According to r2SCAN+D3(BJ), ordered Zn<sub>0.25</sub>Cd<sub>0.75</sub>Te<sub>0.75</sub>Se<sub>0.25</sub> (R3m, #160) has an electron effective mass m* of 0.10 m_e.
At the PBEsol level, gray antimony (Sb) (under +1.5% of biaxial strain in the (0001) plane) shows an electronic density of states near the Fermi level (within about 0.4 eV) of 0.266 states/eV per atom.
When MgGeO3 (Pbca) is measured, the optical gap is 5.68 eV (polycrystal, 295 K, diffuse reflectance). At the PBE0@PBE level, clinopyroxene MgGeO3 (C2/c) shows a computed electronic band gap of 5.3 eV.
At the LDA level, an As atom occupying a Se lattice site (next to 3 In) in ordered In<sub>0.5</sub>Ga<sub>0.5</sub>Se<sub>0.5</sub>Te<sub>0.5</sub> (P3m1, #156) (1 in 8) (remark: doubtful: the moment doesn't fit the electron count, so bands are partly filled on this k-mesh) shows a net magnetic moment of the simulation cell (spin only) of 0.584 μ_B and a max. atomic spin moment m<sub>s</sub> of 0.074 μ_B.
According to PBE, the cubic sodium bismuthide (110) surface (10.7 Å film) has an electron work function of 3.3 eV.
At the PET-OMat-S (machine-learned potential) level, a Lu atom occupying a Zr lattice site (4-fold site) in Zr<sub>3</sub>GeO<sub>8</sub> (I-42m, #121) (1 in 6) shows a substitution energy E<sub>sub</sub> of 1.7 eV.
In the lab, the (110) surface of GaP (F-43m) shows a surface energy of 0.94 J/m² ((110) face, fracture energy, fracture experiments). At the PET-MAD-S 1.6+D3(BJ) (machine-learned potential) level, the zincblende gallium(III) phosphide (110) surface (3.8 Å film) shows a surface energy σ of 0.9 J/m^2.
According to PBE, the (010) surface plane of TiMoAl<sub>6</sub> intermetallic (C2/m, #12) (9.5 Å film) has a mean NN distance of 2.666 angstrom, a distance between the top and bottom atomic planes of the slab of 7.739 angstrom and a smallest interatomic separation of 2.551 angstrom.
According to LDA, the R8 germanium (11-20) surface (12.5 Å film, hydrogen-capped) has an ionisation energy of 4.0 eV.
According to PBEsol, Nb4Co4Sn3Pb (P-43m) has a shear sound speed (polycrystalline) of 2.912 km s⁻¹ and a Debye temperature (elastic) of 374.8 K.
According to PBE, a neutral Al vacancy in Ga3AlSb4 (Pmm2) (32-atom cell) has a computed largest eigenvalue gap in the neighborhood of the Fermi level of 0.227 eV and a computed gap between the highest occupied and lowest unoccupied levels of 0.000 eV.
According to PET-OMat-S (machine-learned potential), the (110) surface of Ti2CN (P4/mmm) (6.4 Å film) has a surface energy σ of 1.3 J/m^2.
According to PET-OMAD-S (machine-learned potential), scandium titanium nitride (ScTi<sub>2</sub>N<sub>3</sub>) (Immm, #71) has a ΔE<sub>f</sub> of -2.0 eV/atom.
According to BLYP, Al3V3N8 (P-6) (remark: doubtful) has an electronic density of states near the Fermi level (within about 0.4 eV) of 0.163 states/eV per atom.
At the LDA+U level, beta-manganese pyrovanadate (remark: not the ground state) shows a magnetic moment per atom of 0.9 μB per atom.
According to r²SCAN, the ordered Mg<sub>0.5</sub>Zn<sub>0.5</sub>O (10-10) surface (R-3m, #166) (4.3 Å film) has an ionisation energy of 4.1 eV.
According to MS2, an atomically thin sheet of ordered Zr<sub>0.5</sub>Ti<sub>0.5</sub>Se<sub>2</sub> (remark: doubtful: it includes the strain energy of another functional's geometry) has an E<sub>mix</sub> (reference: TiSe<sub>2</sub> and ZrSe<sub>2</sub> sheets of the same type) of 21.23 meV atom⁻¹.
When Co (Fm-3m) is measured, the mean surface energy is 2.282 J/m² (high temperature, near melting point). According to PBE, the face-centered cubic cobalt (111) surface (14.2 Å film) has a surface energy σ of 2.1 J/m^2.
In the lab, Fe (δ, Im-3m) shows a mean surface energy of 2.22 J/m² (high temperature, printed temperature unit doubtful). At the r²SCAN level, the (001) surface plane of Fe (iron) (Fm-3m, #225) (3.4 Å film) (remark: doubtful) shows a surface energy σ of 3.6 J/m^2.
As measured, SiC (P63mc) has a band gap of 2.9 eV (6H). At the HSE06+D3(BJ) level, 6H-silicon carbide shows a computed largest eigenvalue gap in the neighborhood of the Fermi level of 2.946 eV and a computed gap between the highest occupied and lowest unoccupied levels of 2.946 eV.
Experiment gives ZrAl3 (I4/mmm) a volume of 17.34 Å³/atom (diffraction). At the SevenNet-0 (machine-learned potential) level, D023 zirconium trialuminide (I4/mmm, #139) shows a V/N of 17 Å3/atom.
At the AM05 level, the (10-10) surface of wurtzite SiGe (P63mc) (13.5 Å film, hydrogen-capped) shows an ionisation energy of 4.2 eV.
When bulk BiSbSe2Te (tetradymite solid solution, R-3m) is measured, the band gap is 0.3 eV (77 K, scanning tunneling spectroscopy). At the HSE06@PBE level, an atomically thin sheet of BiSbSe<sub>2</sub>Te (R3m, #160) (2 layers) shows a computed smallest valence-to-conduction band gap at the same k-point of 0.961 eV.
At the PET-OMat-S (machine-learned potential) level, the (10-10) surface of Hf2S (P63/mmc) (8.8 Å film) shows a surface energy σ of 1.9 J/m^2.
According to PBE+D4, strontium copper nitride (SrCu<sub>2</sub>N<sub>2</sub>) (P2/m, #10) (remark: doubtful: it includes the strain energy of another functional's geometry) has a ΔE<sub>f</sub> of 0.2 eV/atom.
According to PBE, a neutral Mg-site vacancy (next to 3 S and 1 Se) in ordered MgS<sub>0.5</sub>Se<sub>0.25</sub>Te<sub>0.25</sub> (P3m1, #156) (32-atom cell) (remark: doubtful: the moment doesn't fit the electron count, so bands are partly filled on this k-mesh) has a net magnetic moment of the simulation cell (spin only) of 0.879 μ_B and a max. atomic spin moment m<sub>s</sub> of 0.173 μ_B.
At the PBEsol level, V<sub>2</sub>H (divanadium hydride) (I4<sub>1</sub>/amd, #141) shows an electronic density of states near the Fermi level (within about 0.4 eV) of 0.684 states/eV per atom.
At the PBEsol level, ordered Sn<sub>0.75</sub>Ge<sub>0.25</sub>O<sub>2</sub> (I-42m, #121) shows a density ρ of 7.110 g/cc, a mean NN distance of 1.941 angstrom, a unit cell dimension a of 4.950 angstrom, a cell parameter along the c axis of 10.61 angstrom and an average distance from Sn to its 4 nearest neighbors of 2.066 angstrom.
According to PBE, the dhcp lanthanum (0001) surface (6.1 Å film) has a surface energy σ of 0.7 J/m^2.
At the vdW-DF-C09 level, the (010) surface plane of lithium aluminum gallium oxide (Li<sub>3</sub>Al<sub>2</sub>GaO<sub>6</sub>) (C2/m, #12) (12.8 Å film) shows an E<sub>vac</sub> − E<sub>CBM</sub> of 2.6 eV.
At the PBEsol level, a neutral W-on-Te antisite (site 5 of 7) in WMo3SeTe7 (P3m1) (36-atom cell) shows a net magnetic moment of the simulation cell (spin only) of 0.000 μ_B and a max. atomic spin moment m<sub>s</sub> of 0.000 μ_B.
According to PBE+D3(BJ), a P atom occupying a S lattice site (next to 3 Nb) in niobium tungsten sulfide (NbWS<sub>4</sub>) (P-6m2, #187) (1 in 16) has a unit cell dimension a of 3.225 angstrom, a cell parameter along the c axis of 11.96 angstrom, an avg. dopant–NN distance (3 neighbors) of 2.448 angstrom and a change in average atomic volume of -0.151 %.